Simulation summary

Q: What does r2SCAN+rVV10 give for Ni1 Ru5 in P-6m2 (under 10 GPa pressure)?
A: The cell volume per atom is 12.6 Å3/atom.

Task: estimate the SCAN result for Au2 Cu1 In1 in P4/mmm.
Answer: DOS within ~0.2 eV of E_F 0.275 states/eV per atom and Fermi velocity averaged over the Fermi surface 11.89 10⁵ m/s

Q: What does HSE03 give for RhNiZn2 in P4/mmm?
A: The calculated band-gap energy is 0.00 eV.

Q: What does SevenNet-l3i5+D3(BJ) (machine-learned potential) give for Ag1 Cl2 Li1 in I-42d?
A: The K_0 is 27 GPa.

Q: What does r²SCAN give for Ca1 Ga2 Li2 Sc1 in P-3m1 (+4.5% biaxial strain parallel to (0001)) (remark: without LO-TO splitting)?
A: The ω_max(Γ) is 351 cm⁻¹.

Task: estimate the r²SCAN result for Ba1 Cu1 Ge3 in I4mm.
Answer: DOS within ~0.4 eV of E_F 0.229 states/eV per atom and max. Γ phonon freq. (computed cell) 203.9 cm⁻¹

Q: What does HSE06 give for VZn3 in Fmmm?
A: The cell volume per atom is 14.9 Å3/atom.
Measurements on VZn3 (Pm-3m) find a volume of 14.24 Å³/atom (diffraction).

Task: estimate the LMBJ result for B1 Ga1 In1 P3 in Imm2.
Answer: hole conductivity effective mass (directional harmonic mean) 0.301 mₑ

Task: estimate the LDA result for Au2 I1 Na3 in P4/mmm.
Answer: DOS within ~0.2 eV of E_F 0.135 states/eV per atom

Q: What does r²SCAN give for Li1 S3 Ta1 in R3c?
A: The calculated minimum direct band gap is 1.243 eV.

Q: What does PET-OMat-S (machine-learned potential) give for IrPtCu2 in P4mm?
A: The K_0 is 202 GPa.

Task: estimate the MACE-MPA-0 (machine-learned potential) result for O3 Pt1 Zn1 in R3c.
Answer: cell volume per atom 11.0 Å3/atom

Q: What does rVV10 give for 3R graphite (carbon) (+2% [11-20] uniaxial strain, lateral dimensions fixed)?
A: The lowest zone-center optical phonon frequency (negative if imaginary) is 859.2 cm⁻¹.

Task: estimate the r2SCAN+SOC result for In2 N1 Pt6 in Fm-3m.
Answer: cell volume per atom 15.6 Å3/atom

Q: What does r2SCAN+rVV10 give for Cd1 Mg1 S2 in R3m?
A: The cell volume per atom is 23.7 Å3/atom.

Q: What does HSE06 give for YSi2 in P6/mmm (+2.4% uniaxial strain along [1-100])?
A: The cell volume per atom is 18.7 Å3/atom.
In the lab, unstrained YSi2 (P6/mmm) shows a volume of 17.71 Å³/atom (diffraction).